{"formula": "Au3SnBiSb (gold tin bismuth antimonide)", "sg": "Cmcm", "xc": "PBEsol", "atomic volume [Å³ per atom]": 23.4}
{"formula": "intermetallic TaNbCr4", "sg": "I-4m2", "xc": "r2SCAN", "atomic volume [Å³ per atom]": 13.6}
{"formula": "Ba4Mg4SiGe3", "sg": "Pm", "xc": "MACE-MPA-0 (machine-learned potential)", "atomic volume [Å³ per atom]": 28.8}
{"formula": "Sc3Se (scandium selenide)", "sg": "Cmcm", "xc": "r2SCAN", "atomic volume [Å³ per atom]": 21.3}
{"formula": "Zn6Se4TeS", "sg": "C222", "xc": "r2SCAN", "atomic volume [Å³ per atom]": 22.9}
{"formula": "Cs2AgNbS4 (cesium silver niobium sulfide)", "sg": "Fddd", "xc": "PET-OMat-S (machine-learned potential)", "atomic volume [Å³ per atom]": 34.4, "observed": "volume 32.21 Å³/atom (diffraction)"}
{"formula": "AgGaTe2 (silver gallium telluride)", "sg": "I-42d", "xc": "r2SCAN", "atomic volume [Å³ per atom]": 30.5, "observed": "volume 29.51 Å³/atom (diffraction)"}
{"formula": "intermetallic BaMgIn3", "sg": "I-4m2", "xc": "r2SCAN+D3(BJ)", "atomic volume [Å³ per atom]": 28.9}